[r2SCAN+rVV10] HS₂Ta in P6̄2c: calculated band gap = 2.37 eV
[HSE06] BiCs₃ in Pm3̄m: calculated band gap = 0.00 eV; vs experiment: BiCs3 (phase not stated): band gap 0.5 eV
[r2SCANh] N₂Si₂Zn in Pbca: calculated band gap = 1.00 eV
[r2SCAN] LiBa2B5O10 in P21/m: calculated band gap = 5.52 eV
[r2SCANh] Mg₅NaNb₅O₂₁S in P1: calculated band gap = 5.09 eV
[r2SCAN] GeS₃Sc₄ in Pnnm: calculated band gap = 0.00 eV
[r2SCAN+rVV10] AlCd in P6₃/mmc: calculated band gap = 0.00 eV
[r2SCAN] Ga₃₉Mg₂Nb₁₁O₄ in Cmmm: calculated band gap = 0.00 eV
[HSE06+D3] HN₇₁W₄ in P1: calculated band gap = 1.78 eV
[r2SCAN] Ca₃Hf₂O₇ in Cmc2₁: calculated band gap = 5.03 eV
[r2SCAN] Ba₄CaN₁₂W₄Y in Cmmm: calculated band gap = 0.00 eV
[r2SCAN] AgBiS₂ in P6₃mc: calculated band gap = 1.05 eV; vs experiment: AgBiS2 (alloy, Fm-3m): band gap 0.98 eV (295 K, UV-Vis-NIR absorption)